Computed values

Zn₂NCl (#160)
functional: PET-OMat-S+D3(BJ) (machine-learned potential)
bulk modulus K: 47 GPa

TaZr₃C₄ (#221)
functional: GGA-PBEsol
bulk modulus K: 262 GPa

ordered GeSe₀.₅Te₀.₅ (#8)
functional: PET-OMat-S (machine-learned potential)
bulk modulus K: 33 GPa
observed: GeSe0.5Te0.5 (alloy, R3m): bulk modulus 43 GPa (synchrotron powder XRD in a diamond anvil cell)

Cr₂Nb₂CN (#99)
functional: PET-OMat-S (machine-learned potential)
bulk modulus K: 252 GPa

Ba2ZnTeO6 (Fm-3m)
functional: GGA-PBEsol
bulk modulus K: 132 GPa
observed: Ba2ZnTeO6 (12-layer polytype, R-3m): bulk modulus 108 GPa (powder, synchrotron X-ray diffraction in a diamond anvil cell with neon)

AlIn₅N₄AsP (#8)
functional: PET-MAD-S 1.6 (machine-learned potential)
bulk modulus K: 105 GPa

ordered Hf₀.₅Zr₀.₅Cl₄ (#3)
functional: PBE+D3(BJ)
bulk modulus K: 12 GPa

WSiC₂ (#156)
functional: GGA-PBE
bulk modulus K: 223 GPa

BaSrScNbO6 (P4/nmm)
functional: MACE-MPA-0 (machine-learned potential)
bulk modulus K: 144 GPa

ordered Si₂.₂₅Ge₀.₇₅N₄ (#1)
functional: MACE-MPA-0 (machine-learned potential)
bulk modulus K: 202 GPa

W₃Ge₂Si₄ (#12)
functional: GGA-PBEsol
bulk modulus K: 218 GPa

HfZrRu2Sb2 (R3m)
functional: PET-OMAD-S (machine-learned potential)
bulk modulus K: 137 GPa